Computed values

[LDA] HfSeTe in P-6m2, Ta substituting for Hf (next to 6 Se), 1 in 8 (remark: doubtful: it includes the strain energy of another functional's geometry): ΔE_sub = 1.7 eV
[PBEsol] trigonal Ga₂AlP₂As in P3m1: wavenumber of the lowest-lying optical phonon at the Brillouin zone centre (negative if imaginary) = 62.20 1/cm, average high-frequency dielectric constant = 10.56
[r2SCAN] orthorhombic ordered Zr₀.₅Ti₀.₅Sn in Pmn2₁, In at the Sn position (10-fold site), 1/16 substitution: lattice constant a = 4.232 Å, unit-cell edge length b = 7.275 Å, lattice parameter c = 5.618 Å, average distance from the impurity site to the 10 nearest atoms = 3.024 Å, ΔV_atom/V_atom = 0.045 %
[r2SCAN] SiP, C at the P position (site 2 of 3) in a sheet, 1/18 substitution (remark: doubtful: it includes the strain energy of another functional's geometry): ΔE_sub = 1.6 eV
[PBE] layered hexagonal AlN in P6₃/mmc: cell volume per atom = 10 Å3/atom [measured: AlN (P63mc): volume 10.43 Å³/atom (diffraction)]
[PBEsol] tetragonal PbRuO₄ in P4̄2₁m, (100)-oriented surface, slab thickness = 9.5 Å: electronic DOS in a window of about ±0.2 eV centered on the Fermi energy = 0.437 states/eV per atom
[r2SCAN] monoclinic Mg₃CdZn₄O₈ in Pm, neutral missing Mg atom (site 3 of 3), 32 atoms per supercell, pure elements as reference (remark: doubtful: it includes the strain energy of another functional's geometry): E_f = 8.8 eV
[PBE] monoclinic B₃Al₂As₅ in C2, (100)-oriented surface, slab thickness = 4.1 Å: E_surf = 1.0 J/m^2
[PBEsol0] GaAl4PAs4 in R3m, (11-20) surface, 4.0 Å film: calculated Eg (direct) = 3.395 eV
[WC] NiCu5, (010) film, about 11 Å thick: electronic DOS in a window of about ±0.2 eV centered on the Fermi energy = 0.414 states/eV per atom
[PET-MAD-S 1.6 (machine-learned potential)] tetragonal Pd₄S in P4̄2₁c, (100)-oriented surface, slab thickness = 10.2 Å: E_surf = 1.4 J/m^2
[PBE] cubic Cr₃Mo in Fm3̄m: Poisson's ratio (Voigt–Reuss–Hill average) = 0.303, aggregate compressional wave velocity VP = 7.031 km/s, polycrystalline shear wave velocity = 3.737 km/s, Debye temperature ΘD from the average sound velocity = 533.4 K